Calculated properties

LuScAs₂O₈ (I4̄m2) / r2SCAN / formation energy per atom -2.52 eV/atom
CsTlCaBrI₃ (Imm2) / r2SCAN / formation energy per atom -1.72 eV/atom
WMoPt2 (I4/mmm) / PET-OMAD-S (machine-learned potential) / formation energy per atom -0.26 eV/atom
LaYIn2S6 (Pmn21) / optB88-vdW (remark: doubtful: it includes the strain energy of another functional's geometry) / formation energy per atom -1.52 eV/atom
TaReS3Te (P3m1) / LDA / formation energy per atom -0.73 eV/atom
La₃C₂ (P3̄m1) / HSE06 (remark: doubtful: it includes the strain energy of another functional's geometry) / formation energy per atom -0.14 eV/atom
Ga₇N₃Sb₃As (P1) / PBEsol / formation energy per atom -0.07 eV/atom
Hf₄N (Cmmm) / r2SCAN / formation energy per atom -0.81 eV/atom
B₂Cl₃I₃ (Pm) / r²SCAN+D3(BJ) / formation energy per atom -0.74 eV/atom
CaLiAl (P6̄2m) / rev-vdW-DF2 (remark: doubtful: it includes the strain energy of another functional's geometry) / formation energy per atom -0.10 eV/atom
BaMgC₂O₆ (R3̄) / r2SCAN / formation energy per atom -2.35 eV/atom [experiment: BaMgC2O6 (R-3c): formation enthalpy -2351 kJ/mol (298.15 K, temperature dependence of the solubility product)]
GaB₂P₂Sb (P3m1) / PBEsol / formation energy per atom 0.04 eV/atom
CaMo₂O₄ (I4₁/amd) / PBEsol / formation energy per atom -1.98 eV/atom
Cu2HgIn2Se3S2 (Cm) / vdW-DF2 / formation energy per atom -0.42 eV/atom
Pb4ZnS3Se2 (I4mm) / MACE-MPA-0 (machine-learned potential) / formation energy per atom -0.49 eV/atom
MgHg₄Se₂Te₃ (R3m) / PBEsol / formation energy per atom -0.29 eV/atom
BiSbO₄ (P1) / r²SCAN+D3(BJ)-ATM (remark: doubtful: it includes the strain energy of another functional's geometry) / formation energy per atom -1.34 eV/atom
Re5Ga (Cmmm) / LDA (remark: doubtful: it includes the strain energy of another functional's geometry) / formation energy per atom 0.16 eV/atom
NaTlAu2Te2 (P-3m1) / PBEsol / formation energy per atom -0.31 eV/atom
SrLaAgSSe₂ (Cmcm) / PBEsol / formation energy per atom -1.62 eV/atom
antiperovskite La₃AlC / MACE-MPA-0 (machine-learned potential) / formation energy per atom -0.23 eV/atom
SrBaO₄ (C2/m) / MACE-MPA-0 (machine-learned potential) / formation energy per atom -2.04 eV/atom
Pd4Si (Cmmm) / vdW-DF / formation energy per atom -0.37 eV/atom
CuAu5 (Cmmm) / r²SCAN+rVV10 / formation energy per atom -0.01 eV/atom